Computed values

Formula & Symmetry & System & Functional & Remark & Mean atomic volume [Å³/atom] & measured \\
\hline
KScRu2O6 & I-42m, #121 & - & r²SCAN & - & 11 & - \\
half-Heusler LiZnP & - & +0.75% uniaxial strain along [110] & GGA-PBE & - & 16 & unstrained LiZnP (F-43m): volume 16.08 Å³/atom (diffraction) \\
Nb2CAl & R-3m, #166 & - & r²SCAN & - & 15 & - \\
C3Si5 & C2/c, #15 & - & GFN1-xTB (tight binding) & - & 14 & - \\
ordered Ga0.5Al0.5N & P3m1, #156 & - & revPBE & - & 11 & - \\
Mo2S3 & P21/m & - & PET-OMat-S (machine-learned potential) & - & 17 & volume 16.48 Å³/atom (diffraction) \\
Al4Hf3C6 & R-3m, #166 & - & PET-OMAD-S (machine-learned potential) & - & 12 & - \\
SnPtS4 & P3m1, #156 & -1.6% uniaxial strain along [11-20] & PBE+D3(BJ) & - & 20 & - \\
Fe2PdNi & P4/mmm, #123 & - & MACE-MPA-0 (machine-learned potential) & - & 13 & - \\
LiAl3 & I4/mmm, #139 & - & GGA-PBE & - & 16 & - \\
LaAlS3 & I-4m2, #119 & - & PET-OMat-S+D3(BJ) (machine-learned potential) & - & 25 & - \\
6H-SiC & P63mc & +1% biaxial strain in the (0001) plane & Tersoff (force field) & - & 10 & unstrained SiC (6-layer polytype, P63mc): volume 10.36 Å³/atom (diffraction) \\
BaSrTi2O6 & Fm-3m, #225 & +1.5% biaxial strain in the (111) plane & GGA-PBEsol & - & 13 & - \\
Ta2WMoAl12 & Pmmm & - & PET-OMAD-S (machine-learned potential) & - & 15 & - \\
rock-salt LiBr & Fm-3m & - & MACE-MPA-0+D3(BJ) (machine-learned potential) & - & 20 & volume 20.81 Å³/atom (diffraction) \\
AuCuSn2 & P3m1 & - & PET-OMat-S (machine-learned potential) & - & 22 & - \\
MgSnO2 & P4mm, #99 & - & PBE+D3(BJ) & - & 17 & - \\
V2TaMoP4 & P-6m2, #187 & - & MACE-MPA-0 (machine-learned potential) & - & 14 & - \\
rocksalt GeSe & Fm-3m, #225 & - & GGA-PBEsol & - & 21 & GeSe (Pnma): volume 22.57 Å³/atom (diffraction) \\
Y2Sc2InN5 & P1 & P1 order with 63% unlike pairs & GGA-PBEsol & - & 13 & - \\
FeCoB2 & I-4m2, #119 & -1% uniaxial strain along [100] & GGA-PBEsol & - & 8 & - \\
TiWO5 & I4mm, #107 & at 4 GPa & PET-OMAD-S (machine-learned potential) & - & 17 & - \\
La2CoO4 & Cmmm, #65 & - & GGA-PBEsol & not the ground state & 13 & La2CoO4 (Cmce): volume 13.50 Å³/atom (diffraction) \\
InGa2PSb2 & Imm2 & - & r²SCAN & - & 28 & - \\
SrPbZrTiO6 & P4mm & +1.5% uniaxial strain along [001] & MACE-MPA-0 (machine-learned potential) & - & 14 & - \\
FeAu7 & I4/mmm, #139 & -1% uniaxial strain along [110] & EAM (force field) & - & 16 & - \\
Sr2Ti2Sb2OF2 & I4/mmm & - & GGA-PBEsol & - & 19 & - \\
MgVOF3 & C222_1, #20 & - & PBE+U & - & 13 & - \\
Zn4P2S & P4/mmm, #123 & - & LDA & - & 17 & - \\
monoclinic CoGe & - & - & MACE-MPA-0 (machine-learned potential) & - & 13 & - \\
Ta2TiN3 & P-6m2, #187 & at 4 GPa & r²SCAN & - & 10 & - \\
InGa7Se8 & P3m1 & - & PBE+D3(BJ) & - & 25 & - \\